compound & space group & case & experiment & functional & remark & result \\
\hline
Li2BiVO6 & P4/m & on the lattice of Li2BiNbO6 & - & DFT-LDA & doubtful & density of electronic states g(E) within roughly 0.2 eV on either side of the Fermi level 0.176 states/eV per atom \\
Ba3HfPb2O9 & P4/mmm, #123 & - & - & MACE-MPA-0 (machine-learned potential) & - & Voigt–Reuss–Hill shear modulus 65.30 GPa; modulus of elasticity (Hill average) 165.3 GPa; ν (Hill average) 0.266; longitudinal acoustic velocity (polycrystalline average) 5.056 km/s; aggregate shear-wave velocity V_S 2.855 km/s; θ_D^el 376.2 K \\
Pd4S & P-421c, #114 & - & formation enthalpy -67 kJ/mol (298 K) & DFT (PBEsol) & - & formation energy from the elements -0.2 eV per atom \\
ZnIn2S4 & Fd-3m, #227 & in the unit cell of NiIn2S4 & - & PET-OMat-S (machine-learned potential) & - & bulk elastic modulus 85 GPa \\
NbMoCSi & P3m1, #156 & P3m1-type order, 57% pairs of dissimilar atoms & - & DFT (PBEsol) & - & volume per atom 13 Å^3/atom \\
TiO2 & P6222, #180 & - & TiO2 (phase not stated): density 4.26 g/cm³ & DFT (PBEsol) & - & crystallographic density D_x 2.248 g cm⁻³; mean nearest-neighbour (NN) spacing 1.807 Å; lattice parameter a 5.709 Å; cell parameter along the c axis 6.270 Å; average Ti-site bond length (4 nearest neighbors) 1.807 Å \\
Cu3Au-type Cu3Pd & - & - & - & DFT (PBE) & doubtful & ⟨v_F⟩ 6.286 10⁵ m/s \\
Ba3ZrTi2O9 & P4mm, #99 & - & - & HSE06 hybrid DFT & - & calculated E_g 3.2 eV \\
LiAgO & R3m, #160 & - & - & DFT (PBE) & - & formation energy from the elements -0.8 eV per atom \\
ordered Cs0.5Rb0.5F & P4/mmm, #123 & - & - & DFT (PBEsol) & - & m_e* 0.44 m_0 \\
La4BiSb & Cmmm, #65 & - & - & AM05 & - & density of electronic states g(E) within roughly 0.4 eV on either side of the Fermi level 1.169 states/eV per atom \\
PdPtGeSi & Pm & -4.5% biaxial strain in the (100) plane, other dimensions held & - & DFT (PBE) & - & density of states at the Fermi level 0.239 states/eV per atom; strain energy 75.14 meV/atom; mean biaxial stress (tension positive) -19.05 GPa \\
In2GaP2Sb & Imm2, #44 & in the unit cell of In2GaAs2Sb & - & r2SCAN meta-GGA & - & wavenumber of the lowest-lying optical phonon at the Brillouin zone centre (negative if imaginary) 65.50 cm⁻¹ \\
HfZrSe2Te2 & - & nanosheet, uniaxially strained by +3% along a shortest lattice vector & - & DFT (PBE) & - & work function 5.0 eV \\
Ba2HgFeS4 & P4/mmm, #123 & biaxially strained by -1% in the (110) plane & - & HSEsol & - & magnetic moment per atom 0.5 μ_B/atom \\
ScTlSeTe & R3m, #160 & - & - & DFT (PBE) & - & volume per atom 29 Å^3/atom \\
8H-ZnS & P63mc, #186 & biaxially strained by -1.5% in the (10-10) plane & unstrained ZnS (phase not stated): hole mass 0.58 m_e (300 K, zincblende and wurtzite not distinguished) & DFT (PBE) & - & hole effective mass m_h* harmonically averaged over directions 0.394 m_0; strain energy 4.172 meV/atom; mean biaxial stress (tension positive) -1.984 GPa \\
NiAs-type MoN & - & uniaxially strained by -0.75% along [1-100] & unstrained MoN (P63mc): volume 10.01 Å³/atom (diffraction) & DFT (PBEsol) & - & volume per atom 10 Å^3/atom \\
W2MoS6 & - & nanosheet, uniaxially strained by +4.8% along a shortest lattice vector & - & DFT (PBE) & - & hole effective mass m_h* harmonically averaged over directions 2.034 m_0 \\
ordered Mg0.5Zn0.5Li3 & P4/mmm, #123 & - & - & PET-OMAD-S (machine-learned potential) & - & Voigt–Reuss–Hill shear modulus 8.13 GPa; modulus of elasticity (Hill average) 21.58 GPa; elastic tensor component C11 40.96 GPa; elastic tensor component C12 3.67 GPa; elastic tensor component C13 18.93 GPa; elastic tensor component C33 22.86 GPa \\
HfPtS2Se2 & Imm2, #44 & - & - & MACE-MPA-0 (machine-learned potential) & - & formation energy from the elements -0.8 eV per atom \\
Ru7Co & P4/mmm, #123 & uniaxially strained by +0.8% along [001] & - & DFT (PBE) & - & density of electronic states g(E) within roughly 0.2 eV on either side of the Fermi level 1.118 states/eV per atom \\
MgY4ScRu2 & R-3m, #166 & - & - & optB88-vdW & - & density of electronic states g(E) within roughly 0.2 eV on either side of the Fermi level 1.027 states/eV per atom \\
ordered AlP0.75As0.25 & Amm2, #38 & - & - & GFN1-xTB (tight binding) & - & wavenumber of the lowest-lying optical phonon at the Brillouin zone centre (negative if imaginary) 69.51 cm⁻¹ \\